DFT results

PBEsol run on CuAu-I ordered InGaAs2 [P-4m2] finished: mean atomic volume = 25.4 Å³ per atom
r²SCAN run on C5W6 [#12] finished: average DOS within approximately ±0.4 eV of the Fermi level = 0.315 states/eV per atom
MACE-MPA-0 (machine-learned potential) run on Al8CaCo2In [#65] finished: mean atomic volume = 18.2 Å³ per atom
PBEsol run on 2H-silicon, ε_[0001] = +0.8%, uniaxial finished: mean atomic volume = 20.1 Å³ per atom [experiment: unstrained Si (Fd-3m): volume = 20.02 Å³/atom (300 K, diffraction)]
MACE-MPA-0 (machine-learned potential) run on pyrochlore Lu2Ti2O7 [Fd-3m], -3% biaxial strain in the (001) plane finished: mean atomic volume = 11.0 Å³ per atom
MACE-MPA-0 (machine-learned potential) run on Ge2Si2TaTi3 [#47], under uniaxial strain of +4.5% in the [010] direction, other dimensions fixed finished: ΔE vs. the undeformed cell = 17.26 meV per atom, uniaxial stress (tension positive) = 7.843 GPa
PBEsol run on Ag3Co2CuSn2 [#6], at the lattice parameters of Ag3CuPd2Sn2 finished: average DOS within approximately ±0.2 eV of the Fermi level = 0.827 states/eV per atom, electron spin polarization in an energy window around E_F = -42.36 %, maximum local spin moment = 1.065 Bohr magnetons
PBE run on CuO4Zn3 [#156] finished: enthalpy of formation = -1.16 eV per atom
PBE+D3(BJ) run on WMoSe3Te [P3m1], -1.6% uniaxial strain along [0001] finished: hole effective mass (harmonic mean over directions) = 0.940 m_0, ΔE vs. the undeformed cell = 1.327 meV per atom, uniaxial stress (tension positive) = -1.227 GPa
Tersoff (force field) run on GeSi [#156] finished: G_H = 56.36 GPa, VRH Young's modulus = 138.8 GPa, C11 = 166.5 GPa, C12 = 52.40 GPa, C13 = 39.87 GPa, C33 = 178.8 GPa
MACE-MPA-0 (machine-learned potential) run on Al3IrPt4 [#156] finished: bulk modulus B_0 = 196 GPa
PW91 run on Ge2STe [#8], biaxial ε_∥ = -0.75%, (100) plane finished: calculated lowest direct band-gap energy E_dir = 0.709 eV
PET-OMat-S (machine-learned potential) run on BrCdI, two-dimensional structure (remark: without LO-TO splitting) finished: top zone-centre optical mode = 152 1/cm
r2SCAN+D3(BJ) run on P2O3 (phosphorus trioxide) [#227] finished: crystallographic density D_x = 2.219 g/cm^3, average nearest-neighbour interatomic distance = 1.651 Å, a = 10.96 Å, mean P-site bond distance (CN = 3) = 1.651 Å [experiment: P2O3 (monoclinic, P21/m): density = 2.136 g/cm³ (293 K)]
HSE06 run on WS2, sheet, -0.5% biaxial strain in its plane finished: electron affinity (EA) = 3.69 eV
MACE-MPA-0 (machine-learned potential) run on SnO2 [P3121] finished: lowest zone-center optical phonon frequency (negative if imaginary) = 75.67 1/cm
PBEsol run on CaO6SrZr2 [#123] finished: enthalpy of formation = -3.25 eV per atom
PBE run on AsCrNi [#189], -3.6% (0001) biaxial strain, out-of-plane dimension fixed (remark: doubtful) finished: average DOS within approximately ±0.2 eV of the Fermi level = 0.583 states/eV per atom, electron spin polarization in an energy window around E_F = 45.81 %, ΔE vs. the undeformed cell = 34.57 meV per atom
SevenNet-l3i5 (machine-learned potential) run on CoNiSi4 [C2/m], +3% biaxial strain in the (001) plane, other dimensions held finished: ΔE vs. the undeformed cell = 23.91 meV per atom, average in-plane stress (tensile positive) = 8.874 GPa
PBEsol run on BRe3 [#63], ε_[100] = -1.5%, uniaxial finished: mean atomic volume = 12.2 Å³ per atom [experiment: unstrained BRe3 (Cmcm): volume = 12.21 Å³/atom (diffraction)]
PET-OMAD-S (machine-learned potential) run on Ba2CaHf3O9 [#38], ε_[100] = +2.4%, uniaxial finished: ΔE vs. the undeformed cell = 6.771 meV per atom, uniaxial stress (tension positive) = 6.277 GPa
LDA run on CoHfNiSi2 [#119], biaxial ε_∥ = -2.4%, (001) plane finished: average DOS within approximately ±0.2 eV of the Fermi level = 0.682 states/eV per atom
PBEsol run on Ni7PtSi4 [#25] finished: a = 3.698 Å, unit-cell parameter b = 4.883 Å, length of lattice vector c = 7.476 Å, crystallographic density D_x = 8.835 g/cm^3, average nearest-neighbour interatomic distance = 2.320 Å
r2SCAN+D3(BJ) run on SrTiO3 (strontium titanate) [#194], biaxial ε_∥ = +1.2%, (0001) plane finished: hole effective mass (harmonic mean over directions) = 1.509 m_0, ΔE vs. the undeformed cell = 3.589 meV per atom, average in-plane stress (tensile positive) = 3.846 GPa
SevenNet-0 (machine-learned potential) run on BiLiO6Ti2 [#25], ε_[100] = +2.4%, uniaxial finished: mean atomic volume = 13.8 Å³ per atom
r²SCAN run on HfN (hafnium nitride) [#194] (remark: doubtful: it includes the strain energy of another functional's geometry) finished: enthalpy of formation = -1.85 eV per atom [experiment: HfN (B1, Fm-3m): formation enthalpy = -88.2 kcal/mol (298 K)]
rSCAN run on MgO6Si2Zn [#8], at the lattice parameters of MgZnGe2O6 finished: CBM effective mass = 0.35 m_0
LDA run on Al3As2Sb [#119] finished: lowest zone-center optical phonon frequency (negative if imaginary) = 71.90 1/cm
EAM (force field) run on Co2Fe5Ni2Pt [#123] (remark: doubtful: it relaxed to a cell whose proportions differ from the given one's by over 8%) finished: mean atomic volume = 11.5 Å³ per atom
MACE-MPA-0 (machine-learned potential) run on AsCeO [#129] (remark: without LO-TO splitting) finished: top zone-centre optical mode = 346 1/cm
PET-OMAD-S (machine-learned potential) run on MgO2Zn [#156], P3m1 configuration, 50% heteroatomic pairs finished: mean atomic volume = 11.9 Å³ per atom
r2SCAN+D3(BJ) run on Li6S4Zn [#186] (remark: doubtful: it includes the strain energy of another functional's geometry) finished: enthalpy of formation = -1.42 eV per atom